Computed values

1. ZnN2H4Te (P21): HSE06 theoretical largest spacing between adjacent energy levels near the Fermi level 3.103 eV, theoretical E_LUMO − E_HOMO 3.103 eV
2. ordered MoS₁.₄Se₀.₂Te₀.₄, I atom occupying a Te lattice site (site 2 of 2) in a sheet, 16.7% I-doped: HISS (remark: doubtful) theoretical largest spacing between adjacent energy levels near the Fermi level 1.095 eV
3. tetragonal Ag₂CdGeTe₄ (I4̄, no. 82), neutral Ge-on-Cd antisite defect, 32-atom host supercell: B1WC (remark: doubtful) theoretical largest spacing between adjacent energy levels near the Fermi level 0.700 eV
4. monoclinic AsS₆Sb₃ (P2₁/m, no. 11), P atom occupying a S lattice site (site 3 of 6), 1 in every 24 substituted: r2SCAN+D3(BJ) theoretical largest spacing between adjacent energy levels near the Fermi level 0.229 eV, theoretical E_LUMO − E_HOMO 0.000 eV
5. tetragonal O₄Sn₂Ti (P4₂/mbc, no. 135), Cu atom occupying a Sn lattice site, 1 in every 8 substituted: PBEsol+SOC theoretical largest spacing between adjacent energy levels near the Fermi level 0.894 eV, theoretical E_LUMO − E_HOMO 0.000 eV [experiment: undoped O4Sn2Ti (P42/mbc): band gap = 1.5 eV (powder, surface photovoltage spectroscopy)]
6. orthorhombic GeN₂OSi (Pmm2, no. 25), neutral Ge monovacancy, 40-atom host supercell: DD-r2SCANH (remark: doubtful) theoretical largest spacing between adjacent energy levels near the Fermi level 3.837 eV
7. orthorhombic magnesium orthosilicate (Mg₂SiO₄) (Cmc2₁, no. 36), Co atom occupying a Mg lattice site (6-fold site), 8.33% Co-doped: PBE0 theoretical largest spacing between adjacent energy levels near the Fermi level 5.494 eV, theoretical E_LUMO − E_HOMO 5.494 eV, total spin magnetic moment of the cell 3 μ_B, highest spin moment of any atom 2.686 μ_B [experiment: undoped Mg2SiO4 (forsterite, Pnma): band gap = 8.4 eV (single crystal)]
8. monoclinic ordered Mg₀.₅Cd₀.₅S₀.₅Se₀.₅ (Cm, no. 8), Cu atom occupying a Mg lattice site (next to 1 S and 3 Se), 1 in every 8 substituted: DD-r2SCANH theoretical largest spacing between adjacent energy levels near the Fermi level 1.543 eV, theoretical E_LUMO − E_HOMO 0.000 eV, highest spin moment of any atom 0.383 μ_B
9. PrC3O6H3 (R3m), P substituting for O (3-fold site), 1 in 12: HSEsol (remark: doubtful) theoretical largest spacing between adjacent energy levels near the Fermi level 1.742 eV
10. triclinic AgPS₄ (P1̄, no. 2), neutral Ag monovacancy (site 2 of 2), 36-atom host supercell: HSE06+D3(BJ) (remark: doubtful) theoretical largest spacing between adjacent energy levels near the Fermi level 1.252 eV
11. α-K₃NiO₂, neutral K monovacancy (4-fold site), 24-atom host supercell: HSE06 (remark: doubtful) theoretical largest spacing between adjacent energy levels near the Fermi level 1.049 eV
12. monoclinic GaIn₅N₆ (Cm, no. 8): HSE06 theoretical largest spacing between adjacent energy levels near the Fermi level 0.910 eV, theoretical E_LUMO − E_HOMO 0.910 eV
13. CdCoC2O6 (R-3), S substituting for O, 1 in 24: HISS theoretical largest spacing between adjacent energy levels near the Fermi level 5.047 eV, theoretical E_LUMO − E_HOMO 5.047 eV, total spin magnetic moment of the cell 12 μ_B, highest spin moment of any atom 2.750 μ_B
14. tetragonal OPoTh (P4/nmm, no. 129): HSE06 theoretical largest spacing between adjacent energy levels near the Fermi level 1.060 eV, theoretical E_LUMO − E_HOMO 1.060 eV
15. monoclinic silver carbonate: DD-RSH-CAM theoretical largest spacing between adjacent energy levels near the Fermi level 3.136 eV, theoretical E_LUMO − E_HOMO 3.136 eV [experiment: band gap = 2.5 eV (monoclinic)]
16. orthorhombic ordered Cd₀.₇₅Hg₀.₂₅S₀.₇₅Te₀.₂₅ (Pmm2, no. 25): DD-RSH-CAM theoretical largest spacing between adjacent energy levels near the Fermi level 1.113 eV, theoretical E_LUMO − E_HOMO 1.113 eV